Simulation summary

At the PBEsol level, Fe3Sn (Fm-3m) shows a net magnetic moment μ of 1.53 μB/atom. Measurements on Fe3Sn (P63/mmc) find a net moment of 1.7 μB/atom (at 2 K, by SQUID magnetometry, on a single crystal). According to MACE-MPA-0 (machine-learned potential), SnSiO4 (F-43m) (at 0.5 GPa) has a mean atomic volume of 22.8 Å3/atom. According to SCAN, Bi2MgNi2Ti (R3m) (+2% equibiaxial strain in (0001)) has a calculated minimum direct band gap of 0.518 eV. At the LDA level, Ni3Sc (Pm-3m) (cell parameters taken from ScPd3) shows an average DOS within approximately ±0.2 eV of the Fermi level of 1.397 states/eV per atom, a mean carrier speed at the Fermi energy of 1.715 10⁵ m/s, a near-EF spin polarization of -31.94 % and a largest atomic spin magnetic moment of 0.155 μB. According to HSE06@PBE, PbTeO3 (P21/m) (-2% uniaxial strain along [010]) has a calculated bandgap of 3.43 eV. According to LDA, ordered In0.5Ga0.5N (R3m) has a mean atomic volume of 13.2 Å3/atom. According to r²SCAN, ordered Cd0.5Zn0.5Te (P3m1) (+1% equibiaxial strain in (0001)) has a lattice parameter a of 4.504 Å, a cell length c of 7.349 Å, a theoretical density of 5.569 g/cm³, a mean nearest-neighbour distance of 2.709 Å, a shortest bond length from Te to its first coordination sphere of 2.653 Å and a longest Te–X distance (X = first-shell neighbor) of 2.832 Å. According to revPBE, AsNbO4 (Pna21) (uniaxial strain ε = +0.8% along [001]) has a calculated bandgap of 2.61 eV. According to PBE, CaCo2LaO6 (Fm-3m) has an average DOS within approximately ±0.2 eV of the Fermi level of 0.861 states/eV per atom, a near-EF spin polarization of -82.37 % and a largest atomic spin magnetic moment of 1.588 μB. At the PBE+U level, F7MnNa2Rh (Imma) shows a largest atomic spin magnetic moment of 4.640 μB. At the PBEsol level, ZrTiNb2N4 (R3m) (+2% biaxial strain in the (0001) plane) shows a mean atomic volume of 10.7 Å3/atom. According to r²SCAN, Ga2S5Zn2 (P-3m1) has a calculated minimum direct band gap of 0.563 eV. At the r²SCAN level, InNTi2 MAX phase (uniaxial strain ε = +3% along [0001]) shows a mean atomic volume of 14.5 Å3/atom. At the r²SCAN level, Hf2NbO8Ti (P-42m) (uniaxial strain ε = +1.6% along [001]) shows a net magnetic moment μ of 0.08 μB/atom. According to PBE, fcc Pd has a compression modulus of 169 GPa. Measurements on it find a bulk modulus of 193 GPa (compressibility). According to LDA, cubic BN has a polycrystalline longitudinal sound velocity of 16.15 km/s, a S-wave velocity of the polycrystalline material of 10.63 km/s and a Debye temperature from elastic wave velocities of 1935 K. As measured, BN (F-43m) has a longitudinal speed of sound of 16000 m/s (zinc blende, orientational average, inelastic X-ray scattering), a transverse speed of sound of 11200 m/s, or 11.2 km/s (zinc blende, orientational average, inelastic X-ray scattering) and a Debye temperature of 1860 K (calorimetric, T→0 limit from published cryogenic heat capacities).